{"formula": "MgHf2O5", "sg": "Cmcm", "case": "(001) surface, 10.5 Å film", "xc": "HSEsol", "ionisation energy [eV]": 6.61}
{"formula": "hexagonal FeGe", "sg": "P6/mmm", "case": "(10-10) surface, 10.0 Å film", "xc": "GGA-PBE", "net magnetic moment μ [μ_B/atom]": 0.85}
{"formula": "CoMgO2", "sg": "#31", "case": "(100) face, 9.8 Å thick", "xc": "r2SCAN meta-GGA", "remark": "not the ground state", "net magnetic moment μ [μ_B/atom]": 0.75}
{"formula": "orthorhombic SeSn", "sg": "#62", "case": "nanosheet, 3-layer slab", "experimental value": "SeSn (orthorhombic (GeS-type, Pnma)): electron affinity 4.03 eV ((100) face, photoemission plus optical absorption)", "xc": "r2SCAN meta-GGA", "electron affinity (EA) [eV]": 3.55}